AlB$_2$ (aluminium diboride) [P6/mmm] | r2SCAN+D4 | average volume per atom 8.4 Å3/atom
Hf$_4$CoAg [P4/mmm] | r2SCAN+rVV10 | average volume per atom 18.9 Å3/atom
Ca$_2$MnSeO$_6$ [I4/m] | HSE (remark: not the ground state) | average volume per atom 11.0 Å3/atom
Ga$_2$Al$_2$P$_3$N [R3m] | GGA-PBEsol | average volume per atom 17.7 Å3/atom
KVOBr$_3$Cl [P1], ε$_{biax}$ = +0.75% in the (001) plane | GGA-PBEsol | average volume per atom 25.7 Å3/atom
GaAs (gallium monoarsenide) [P4$_2$/mnm] | GFN1-xTB (tight binding) | average volume per atom 25.4 Å3/atom; vs measured: GaAs (F-43m): volume = 22.59 Å³/atom (diffraction)
InTeS [Cmcm], at 4.5 GPa | HISS | average volume per atom 24.2 Å3/atom
KSrHgAs [F-43m] | r2SCAN+D3(BJ) | average volume per atom 28.9 Å3/atom
PbCd$_4$TeSe$_4$ [Cm] | GGA-PBEsol | average volume per atom 31.1 Å3/atom
SrAg$_2$Te$_2$ [P-3m1] | HSE | average volume per atom 29.6 Å3/atom
HfTe [Pnma] | HSE | average volume per atom 23.7 Å3/atom
MoRu$_3$Si$_4$ [R3] | DFT-LDA | average volume per atom 13.0 Å3/atom
AgCuZnGeTe$_4$ [I-4] | r²SCAN | average volume per atom 28.9 Å3/atom
YSc$_2$InN$_4$ [P4/mmm], ε$_{biax}$ = -1% in the (001) plane | GGA-PBEsol | average volume per atom 12.2 Å3/atom
SrCaMgBiSb [Cmc2$_1$] | r²SCAN | average volume per atom 32.3 Å3/atom
Ti4N3 [Cmmm], -1.5% uniaxial strain along [010] | HSE | average volume per atom 10.5 Å3/atom
In$_2$Ga$_3$As$_2$Sb$_3$ [R3m] | SG4 | average volume per atom 28.4 Å3/atom
Si4Ge3Sn [Cm] | GGA-PBEsol | average volume per atom 23.3 Å3/atom
Hf$_2$ZnN [P6$_3$/mmc], under 3 GPa | r2SCAN+SOC | average volume per atom 15.2 Å3/atom
Al3P2As [P3m1] | PET-OMAD-S (machine-learned potential) | average volume per atom 21.2 Å3/atom
HfSe$_2$ (hafnium(IV) selenide) [R-3m] | r2SCAN+D3(BJ) | average volume per atom 25.7 Å3/atom
Be$_2$C$_3$ [Pnnm] | r²SCAN | average volume per atom 8.2 Å3/atom
Cd$_3$Hg$_3$Se$_2$S$_4$ [Cm] | PET-MAD-S 1.6 (machine-learned potential) | average volume per atom 26.9 Å3/atom
In$_2$GaAlP$_3$Bi [Cm] | GGA-PBEsol | average volume per atom 25.3 Å3/atom
CuTl$_2$PSe$_2$ [I-4m2] | vdW-DF3-opt1 | average volume per atom 26.2 Å3/atom
Ag₂MgSiTe₄ [I4̄2m, tetragonal] | GGA-PBEsol | average volume per atom 30.4 Å3/atom
ScCuGe [P-62m] | SevenNet-0 (machine-learned potential) | average volume per atom 16.4 Å3/atom
In4N2PAs [R3m] | GGA-PBEsol | average volume per atom 20.7 Å3/atom
Al$_4$NAs$_3$ [Amm2] | HSE03 | average volume per atom 19.2 Å3/atom
SnO2 [Ima2] | CAM-B3LYP | average volume per atom 28.5 Å3/atom; vs measured: SnO2 (P42/mnm): volume = 11.97 Å³/atom (diffraction)
MgBi$_2$O$_4$ [C2/m] | r²SCAN | average volume per atom 15.0 Å3/atom
BaRaSr$_4$S$_6$ [C2/m] | HSE | average volume per atom 29.7 Å3/atom